Simulation summary

Formula & Symmetry & Case & Method & Volume [Å³ per atom] & expt. \\
\hline
Ca4CI4 & I4/mmm & - & PBE+D3(BJ) & 28.4 & - \\
1T-PtSe2 & - & +2.4% uniaxial deformation along [1-100] & DFT (LDA) & 20.1 & unstrained PtSe2 (P-3m1): volume = 20.18 Å³/atom (diffraction) \\
ordered MoS1.75Se0.25 & No. 156 & under biaxial strain of -4.5% in the (0001) plane & PBE+D3(BJ) & 16.3 & - \\
Ni3PtGeSi3 & No. 6 & - & MACE-MPA-0 (machine-learned potential) & 13.3 & - \\
MgI2 & R-3m & - & PBE+D3(BJ) & 33.6 & MgI2 (P-3m1): volume = 34.18 Å³/atom (150 K, diffraction) \\
Mn2AsCl & P-6m2 & - & MACE-MPA-0 (machine-learned potential) & 19.3 & - \\
ordered Hf0.5Zr0.5C & No. 166 & - & DFT-PBE & 12.8 & - \\
YIn3O6 & R3 & - & DFT-PBEsol & 13.1 & - \\